DFT results

## sodium gold nickel oxide Na4AuNiO5 (space group Cmcm)
PBE+U results
magnetization M: 0.00 μB/atom

## manganese nickel vanadium oxide Mn3NiV8O16 (space group Cm)
PBE+U results
magnetization M: 0.11 μB/atom

## spinel Co2SiO4, +1% biaxial strain in the (001) plane, other dimensions held
DFT (PBE) results
magnetization M: 0.86 μB/atom

## Ge2WCrTe6, two-dimensional crystal, +1.2% biaxial strain in its plane
DFT (PBEsol) results
remark: doubtful
magnetization M: 0.49 μB/atom

## GeCrTe3 (space group R-3), +2% biaxial strain in the (0001) plane, other dimensions held
DFT-LDA results
magnetization M: 0.60 μB/atom
measured: GeCrTe3 (R-3): net moment 0.6 μB/atom (roughly, at 2 K, by SQUID magnetometry, on a single crystal)

## intermetallic CoAg3Cu2 (space group P4mm)
DFT (PBE) results
magnetization M: 0.26 μB/atom

## vanadium tin selenide VSnSe4 (space group P3m1)
DFT-LDA results
magnetization M: 0.18 μB/atom

## Mn4AuZn3 (space group P4/mmm), -0.5% uniaxial strain along [100]
DFT (PBE) results
magnetization M: 1.74 μB/atom

## lithium scandium manganese oxide LiScMn2O4 (space group Pmmm)
HSE06 hybrid DFT results
magnetization M: 0.00 μB/atom

## calcium vanadium fluoride CaVF7 (space group P21/m)
r2SCAN meta-GGA results
magnetization M: 0.00 μB/atom

## Cs2MoCdF6 (space group Fm-3m)
DFT (PBE) results
magnetization M: 0.20 μB/atom

## Co3Mn3AsP2 (space group P-62m), +6.75% shear strain between [1-100] and [11-20]
PW91 results
magnetization M: 1.00 μB/atom